Crystal; Symmetry; System; measured; Functional; Theoretical band gap [eV]
Sc2AsPO6; R3m, no. 160; -; -; r2SCAN; 3.93
yttrium gold silicide (YAu2Si2); I4/mmm, no. 139; -; -; vdW-DF3-opt2; 0.00
Sr-Pt-Zn compound Sr2PtZn3; R-3m, no. 166; -; -; PBEsol; 0.00
molybdenum diarsenide; C2/m, no. 12; -1.6% biaxial strain in the (001) plane; unstrained MoAs2 (C2/m): band gap 0 eV (a metal, no gap); HSE06; 0.00
V2Ru3Zn; P4/mmm; -2.4% uniaxial strain along [001]; -; AM05; 0.00
barium yttrium fluoride (BaYF5); P4/mmm, no. 123; -2.25% biaxial strain in the (001) plane, other dimensions held; -; HSE06; 8.78
Mg-Sc-Cu-Zn compound Mg2Sc2Cu3Zn; P-4m2, no. 115; -; -; HSE06; 0.00
cesium lithium cadmium selenide (CsLiCdSe2); I-4m2, no. 119; on the lattice of CsLiCdS2; -; HSE06; 2.89
aluminum gallium phosphide (Al2GaP3); R3, no. 146; -; -; OFR2; 1.76
BiInS3; P21/m; +0.8% biaxial strain in the (010) plane; BiInS3 (Pnma): band gap 1.3 eV (film, 500 nm, optical absorption); r2SCAN; 1.66
beta-gallium nitride; -; at 6 GPa; GaN (zincblende, F-43m) at ambient pressure: band gap 3.24 eV (300 K, direct); HSE06; 3.21
Br2ICl; C2/m, no. 12; -; -; rVV10; 0.90